DFT results

At the PBEsol level, tetragonal ordered Zn₀.₅Cd₀.₅Se (P-4m2, tetragonal) shows a theoretical energy band gap of 0.74 eV. In experiments on Zn0.5Cd0.5Se (alloy, F-43m), the band gap is 2.1 eV (experimental value quoted from Adachi's 2009 compilation).
At the r2SCAN level, cubic Cu2 Ga1 Ti1 (Fm-3m, cubic) shows an enthalpy of formation of -0.27 eV atom⁻¹.
At the r²SCAN+D3(BJ) level, tungstenite (WS₂) (P6₃/mmc, hexagonal) (+2% biaxial strain in (0001), no Poisson relaxation) shows a theoretical energy band gap of 0.87 eV. In the lab, unstrained WS2 (layer-type, P63/mmc) shows a band gap of 1.35 eV.
At the MACE-MPA-0 (machine-learned potential) level, tetragonal Hg1 Na1 Sb1 Se4 (I-4, tetragonal) (remark: doubtful: it relaxed to a cell whose proportions differ from the given one's by over 8%) shows a lowest zone-center optical phonon frequency (negative if imaginary) of 26.38 cm⁻¹.
At the r2SCAN level, trigonal Al1 Ni2 Ru3 (P3m1, trigonal) shows a bulk modulus B0 of 248 GPa.
At the HSE06 level, Ga2SnTe4 (C2/m) shows an enthalpy of formation of -0.25 eV atom⁻¹.
According to LDA, tetragonal Be1 Ga2 N4 Si1 (I-42m, tetragonal) has an electron effective mass m* of 0.40 m_e.
At the r²SCAN+rVV10 level, monoclinic Au1 Br2 I2 K5 (Cm, monoclinic) shows an electron effective mass m* of 0.89 m_e.
According to PET-MAD-S 1.6 (machine-learned potential), orthorhombic Ba1 Ca1 Cd1 P2 (Cmc2₁, orthorhombic) has a volume per atom of 26.5 A^3/atom.
According to HSE06, tetragonal Ga1 Pt4 Si1 (P4/mmm, tetragonal) (remark: without LO-TO splitting) has an ω_max(Γ) of 374 cm⁻¹.
According to GAM, hexagonal B1 Hg1 Mg2 N3 (P6₃/mmc, hexagonal) (remark: without LO-TO splitting) has an ω_max(Γ) of 1740 cm⁻¹.
According to PBEsol, Ag4TeS7 (P1) (+2.4% biaxial strain in the (001) plane) (remark: doubtful) has a static dielectric constant κ of 14.9.